Computed values

- monoclinic CsLa3SnTe3 (P2_1/m), (001) facet: r2SCAN meta-GGA ionization potential (IP) 1.0 eV
- Ba2BiInS5 (Cmc21): r2SCAN+rVV10 incompressibility 46 GPa
- trigonal Mn2GaCrS4 (P-3m1): r2SCAN meta-GGA formation energy per atom -0.9 eV per atom
- tetragonal Al2CS (I-42d): r2SCAN meta-GGA incompressibility 121 GPa
- hexagonal Be3Ta2N4 (P6_3/mmc): r2SCAN meta-GGA net magnetization 0.0 μB/atom
- orthorhombic In2S3 (indium sulfide) (Pbcn): r2SCAN+rVV10 average volume per atom 21 Å³/atom [experiment: In2S3 (R-3c): volume = 21.83 Å³/atom (diffraction)]
- trigonal Al16O3 (P3m1): r2SCAN+rVV10 formation energy per atom -0.8 eV per atom
- trigonal Nb10Ge7 (P-31m): r2SCAN meta-GGA incompressibility 186 GPa
- trigonal Pr3RhTe4 (P3_2): r2SCAN+rVV10 (remark: 4f levels left out) calculated VBM–CBM gap 0.9 eV
- tetragonal Pt8Ge (I4/mmm), (301) facet: r2SCAN meta-GGA surface energy γ 1.5 J m⁻²
- hexagonal Cu4S3 (P6_3/m), (10-11) facet: r2SCAN meta-GGA WF 5.5 eV
- rhombohedral AlTi2VO6 (R3), neutral O vacancy (Vac_{O}), under oxygen-rich conditions: r2SCAN meta-GGA formation energy 6.3 eV
- orthorhombic MgZn2Cl6 (I2_12_12_1): r2SCAN+rVV10 net magnetization 0.0 μB/atom
- rhombohedral LuTa3Re3Os (R-3m), (01-12) facet: r2SCAN meta-GGA WF 3.4 eV
- tetragonal Ta6RhS2 (I4/mmm), (001) facet: rev-vdW-DF2 surface energy γ 0.3 J m⁻²
- Li3LaSb2 (P-3m1): r2SCAN meta-GGA density ρ 4.80 g/cm3, decomposition energy (negative if stable) -29 meV/atom, cohesive energy E_c 3.33 eV per atom
- KBaTa2Si6O18 (P312): r2SCAN meta-GGA average volume per atom 14 Å³/atom
- LuTe2 (C2/m), start: r²SCAN: G₀W₀@r2SCAN minimum direct G0W0 band gap (r2SCAN starting point) 1.74 eV, ΔE_g (direct minus fundamental, G0W0 from r²SCAN) 0.68 eV
- c-boron nitride: HSE06 hybrid DFT calculated VBM–CBM gap 5.8 eV [experiment: band gap = 6.4 eV (zincblende, 300 K, indirect)]
- cubic Mg3Cu2 (P4_132), (210) facet: DFT-LDA surface energy γ 1.1 J m⁻²
- orthorhombic AgTaMoS4 (Pmma): PET-MAD corrected by r2SCAN+rVV10, by classical dynamics Arrhenius activation energy of silver diffusivity in the pristine bulk crystal from MD simulations using a DFT-corrected machine-learning potential 0.14 eV, log D_tr (or upper bound) for Ag in the ideal lattice at T = 600 K -4.37 log₁₀ of cm²/s, log10 partial ionic conductivity of silver at 600 K with no defects introduced (DFT-corrected force-field MD, value or upper bound) 0.33 S/cm
- tetragonal CaTb2S4 (I-42d), (112) facet: r2SCAN meta-GGA surface energy γ 0.8 J m⁻²
- monoclinic Zn23Cr7TiSnN32 (Cm): r2SCAN meta-GGA density ρ 5.61 g/cm3, decomposition energy (negative if stable) 24 meV/atom, cohesive energy E_c 3.71 eV per atom
- ZrTi4MoO13 (C2/m): r2SCAN+rVV10 calculated VBM–CBM gap 1.8 eV
- cubic Sc3Ni6Al2 (Im-3m): r2SCAN meta-GGA density ρ 5.76 g/cm3, decomposition energy (negative if stable) -5 meV/atom, cohesive energy E_c 4.87 eV per atom, electronic density of states at the Fermi level N(E_F) 0.56 per eV per atom
- tetragonal Mn3Pd5CuPb (P4/mmm): r2SCAN meta-GGA formation energy per atom -0.4 eV per atom
- Cs3SiB11H2 (Cmcm): r2SCAN+rVV10 shear modulus 29 GPa, tensile modulus 73 GPa
- trigonal KY2PaO6 (P-3m1): HSE06 hybrid DFT calculated VBM–CBM gap 4.5 eV
- cubic MoReO6 (Fm-3m): r2SCAN meta-GGA density ρ 5.88 g/cm3, decomposition energy (negative if stable) 24 meV/atom, cohesive energy E_c 5.67 eV per atom, electronic density of states at the Fermi level N(E_F) 0.16 per eV per atom
- orthorhombic Sr2NiO4 (Cmce): r2SCAN meta-GGA formation energy per atom -2.2 eV per atom
- monoclinic MgHf2Ti3N6 (C2/m), interstitial H (H_{i}): r2SCAN meta-GGA binding energy of a single interstitial H atom -2.00 eV, relaxation volume of one H interstitial 4.6 Å³, difference in total cell magnetic moment (with minus without one interstitial H atom) 0.00 μ_B
- D019 Ni3In, (10-10) facet: r2SCAN+rVV10 surface energy γ 1.7 J m⁻²